First-principles data

Ga3AlO6 (R3) by revPBE → average volume per atom 10.0 Å3/atom
V3Ga (Cmmm) by PBE → average volume per atom 14.0 Å3/atom
AgAuS (Fddd) by PBEsol → average volume per atom 20.1 Å3/atom
rhombohedral ordered Hg0.5Zn0.5S0.5Se0.5 (R3m, #160), -1.5% biaxial strain parallel to (0001) by Stillinger-Weber (force field) → average volume per atom 23.6 Å3/atom
hexagonal W6ZnSiSe6 (P-6, #174), P = 9 GPa by PET-OMAD-S (machine-learned potential) → average volume per atom 16.4 Å3/atom
tungstenite (tungsten disulfide) (P6_3/mmc, #194), -1.5% [11-20] uniaxial strain by rVV10 → average volume per atom 18.5 Å3/atom [expt.: unstrained WS2 (P63/mmc): volume = 17.68 Å³/atom (diffraction)]
orthorhombic WTiO4 (Cmmm, #65) by PET-OMAD-S (machine-learned potential) → average volume per atom 10.7 Å3/atom
trigonal SnZn3O4 (P3m1, #156) by AM05 → average volume per atom 13.3 Å3/atom
trigonal ordered CuIn0.5Al0.5Se2 (P-3m1, #164) by PBE → average volume per atom 25.0 Å3/atom
rhombohedral Mg3InGaO6 (R3m, #160) by MACE-MPA-0 (machine-learned potential) → average volume per atom 12.2 Å3/atom
orthorhombic ordered Sn0.25Ge0.5Si0.25O2 (Cmm2, #35) by PBEsol → average volume per atom 9.7 Å3/atom
trigonal AuCuSn2 (P-3m1, #164), -1.5% biaxial strain parallel to (10-10) by PBEsol → average volume per atom 20.1 Å3/atom
tetragonal LaSc (P4/mmm, #123), -1% biaxial strain parallel to (001) by PBEsol → average volume per atom 28.4 Å3/atom
6H-silicon carbide (P6_3mc, #186), P63mc starting geometry by PBE+D3(BJ) → average volume per atom 10.3 Å3/atom [expt.: volume = 10.36 Å³/atom (6-layer polytype, diffraction)]
Sc2In3B3N8 (Pm) by PBEsol → average volume per atom 11.2 Å3/atom
orthorhombic ordered Ge0.25Si0.75O2 (Immm, #71), +1.5% biaxial strain parallel to (001) by PBE → average volume per atom 8.8 Å3/atom